Computed values

[r2SCAN50] fergusonite LaNbO4: calculated largest gap near EF = 8.720 eV, calculated energy of the lowest unoccupied state relative to the highest occupied state = 8.720 eV; vs measured: band gap = 4.35 eV (monoclinic fergusonite, powder, UV-vis diffuse reflectance)
[HSE06] monoclinic Ba3CaTe4 in P2/c: calculated largest gap near EF = 2.300 eV, calculated energy of the lowest unoccupied state relative to the highest occupied state = 2.300 eV
[HSE06] ferroelectric LiTaO3 in R3c, V substituting for Ta, 1 in 14: calculated largest gap near EF = 4.463 eV, calculated energy of the lowest unoccupied state relative to the highest occupied state = 4.463 eV; vs measured: undoped LiTaO3 (R3c): band gap = 4.71 eV (UV absorption edge)
[HSE06] LiNbO3-type ZnTiO3 in R3c, Cr replacing Ti (CrTi), 1/8 substitution: calculated largest gap near EF = 2.421 eV, calculated energy of the lowest unoccupied state relative to the highest occupied state = 2.421 eV, total spin magnetic moment of the cell = 2 μB, max. atomic spin moment ms = 1.756 μB; vs measured: undoped ZnTiO3 (R-3): band gap = 3.1 eV
[r2SCAN] hexagonal BeLa3CrS7 in P63, neutral La vacancy (VLa), 24-atom simulation cell (remark: not the ground state; doubtful: the moment doesn't fit the electron count, so bands are partly filled on this k-mesh): calculated largest gap near EF = 0.999 eV, calculated energy of the lowest unoccupied state relative to the highest occupied state = 0.000 eV
[SCAN0] triclinic Sn3PtSSe7 in P1, Te replacing Se (TeSe) (site 7 of 7), 1/14 substitution (remark: doubtful): calculated largest gap near EF = 1.473 eV, calculated energy of the lowest unoccupied state relative to the highest occupied state = 1.473 eV
[HSE06] tetragonal Zr2Pt2GaBi in I-42d, Hg replacing Ga (HgGa), 1/4 substitution: calculated largest gap near EF = 1.011 eV, calculated energy of the lowest unoccupied state relative to the highest occupied state = 0.000 eV
[LDA] Sr3Bi2 in R-3c: calculated largest gap near EF = 0.464 eV, calculated energy of the lowest unoccupied state relative to the highest occupied state = 0.464 eV
[B3PW91] GeI2 in P63mc: calculated largest gap near EF = 2.979 eV, calculated energy of the lowest unoccupied state relative to the highest occupied state = 2.979 eV; vs measured: GeI2 (P-3m1): band gap = 2.59 eV (optical measurement)
[r2SCAN] V4HfTiO10 in Amm2: calculated largest gap near EF = 0.311 eV, calculated energy of the lowest unoccupied state relative to the highest occupied state = 0.311 eV
[WC] Cd2ZnS2Se in Cm, neutral Cd-on-Zn antisite (site 1 of 2), 24-atom cell: calculated largest gap near EF = 0.726 eV, calculated energy of the lowest unoccupied state relative to the highest occupied state = 0.726 eV
[r2SCAN+D3(BJ)] monoclinic Ga8TeSe3S4 in Pm, Br replacing S (BrS) (site 1 of 4), 1/8 substitution: calculated largest gap near EF = 0.532 eV, calculated energy of the lowest unoccupied state relative to the highest occupied state = 0.000 eV
[HSE06] Cd3ZnSe3Te in Pmm2, neutral Cd vacancy (site 3 of 3), 32-atom cell (remark: doubtful: the run may have ended in a false, metastable or unconverged electronic or spin state): calculated largest gap near EF = 1.526 eV, calculated energy of the lowest unoccupied state relative to the highest occupied state = 0.000 eV, total spin magnetic moment of the cell = 0.010 μB, max. atomic spin moment ms = 0.035 μB
[GW (G0W0 from HSE06)] α-Zn3P2 in P42/nmc, V substituting for Zn (site 3 of 3), 1 in 24 (remark: doubtful): calculated largest gap near EF = 0.637 eV, calculated energy of the lowest unoccupied state relative to the highest occupied state = 0.637 eV; vs measured: undoped Zn3P2 (tetragonal, P42/nmc): band gap = 1.5 eV (direct)
[HSE06+D3(BJ)] Zr2TiS6 in P-3m1: calculated largest gap near EF = 0.893 eV, calculated energy of the lowest unoccupied state relative to the highest occupied state = 0.893 eV
[HSE06] tetragonal SrTiO3, Ce replacing Sr (CeSr), 1/8 substitution (remark: doubtful: the moment doesn't fit the electron count, so bands are partly filled on this k-mesh): calculated largest gap near EF = 1.848 eV, calculated energy of the lowest unoccupied state relative to the highest occupied state = 0.000 eV, total spin magnetic moment of the cell = 1.499 μB, max. atomic spin moment ms = 0.966 μB; vs measured: undoped SrTiO3 (perovskite, I4/mcm): band gap = 3.22 eV (single crystal, 8 K, photoluminescence)